First-principles data

TiHfSe₄ [P3̄m1]
functional: PBE+D3(BJ)
remark: doubtful: the average over energy may be far from the value at the Fermi level itself, and can even change the other way
electronic density of states near the Fermi level (within about 0.4 eV): 0.238 states/eV per atom

Pb₂Sn₂Se₃S [I4/mmm]
functional: PBEsol
V/N: 26.8 Å3/atom

TaSTe [R3m], sheet, 5 layers
functional: PBE+D3(BJ)
electronic density of states near the Fermi level (within about 0.2 eV): 0.730 states/eV per atom

SnMgSb₂(112̄0) surface [R3m], 9.3 Å film
functional: PBEsol
electron affinity: 4.50 eV

calcite-type VBO₃ [R3̄c]
functional: PBE
remark: doubtful
largest atomic spin magnetic moment: 1.918 μB

IrNb₃ [Pm3̄n]
functional: PBEsol
ΔEf: -0.43 eV per atom

SiGe [Pmma], P substituting for Si, 1 in 16
functional: PET-OMat-S (machine-learned potential)
energy of substitution: 0.15 eV

MnK₂S₂ [Ibam]
functional: revPBE
remark: not the ground state
largest atomic spin magnetic moment: 4.130 μB
experiment: ordered moment 2.279 μB (orthorhombic MnK2S2 type, single crystal, for Mn, 4 K, single-crystal neutron diffraction)

rutile RhO₂, F atom occupying an O lattice site, 6.25% F
functional: r2SCAN
remark: doubtful: the average over energy may be far from the value at the Fermi level itself, and can even change the other way
electronic density of states near the Fermi level (within about 0.4 eV): 0.544 states/eV per atom

Al₅Cu₂Ni₃(110) surface [P4/mmm], 8.3 Å film
functional: PBE
work function φ: 4.67 eV

Co₅Fe(001) surface [P2/m], 12.0 Å film
functional: EAM (force field)
E_surf: 1.96 J/m²

B1 LiF(110) surface, 7.2 Å film
functional: r2SCAN
calculated band gap: 6.89 eV
experiment: bulk LiF (Fm-3m): band gap 14.2 eV

zinc blende BiIn(110) surface, 7.1 Å film
functional: PET-OMat-S (machine-learned potential)
E_surf: 0.25 J/m²

Tl₃Th, (111) slab, about 11 Å thick
functional: rev-vdW-DF2
remark: doubtful
electronic density of states near the Fermi level (within about 0.2 eV): 0.438 states/eV per atom

zinc-blende GaP [F-43m], (110) surface, 3.9 Å film
functional: PBE
E_vac − E_VBM: 5.65 eV
experiment: ionisation energy 5.98 eV (single crystal, (110) face, 1x1 surface)

AlGa₄As₅ [R3m], neutral As monovacancy (site 4 of 5), 30-atom cell
functional: PBE
mean radial shift ⟨Δr⟩ of the defect's first neighbours (negative if inward): -0.192 Å
maximum host-atom displacement: 0.469 Å

TaHf₃Se₇Te [P3m1], Re atom occupying a Ta lattice site, 1 in 4
functional: rVV10
cell parameter a: 3.741 Å
unit-cell parameter c: 25.27 Å
mean distance between the dopant and its 6 nearest neighbours: 2.669 Å
atomic volume change ΔΩ/Ω0: -0.270 %

Al₆As₂PSb₃ [P31m]
functional: PBE
ΔEf: -0.30 eV per atom

Sn₃Cd₂O₈ [C2/m]
functional: MS2
calculated widest band gap in the vicinity of the Fermi level: 1.286 eV
calculated ε(lowest unoccupied) − ε(highest occupied): 1.286 eV

FeNiSb [R3m]
functional: BLYP
largest atomic spin magnetic moment: 2.974 μB

NbTaNa₂O₆ [C2]
functional: MACE-MPA-0 (machine-learned potential)
V/N: 14.1 Å3/atom

NiCoSi₄ [R3̄m], Ge atom occupying a Si lattice site (10-fold site), 1 in 16
functional: PET-OMat-S (machine-learned potential)
energy of substitution: 0.63 eV

Ge₅Si₉ [R3m], Sn atom occupying a Ge lattice site (site 4 of 5), 1 in 15
functional: PET-OMat-S (machine-learned potential)
energy of substitution: 0.54 eV

B2 RbI(110) surface, 12.3 Å film
functional: SevenNet-0+D3(BJ) (machine-learned potential)
E_surf: 0.19 J/m²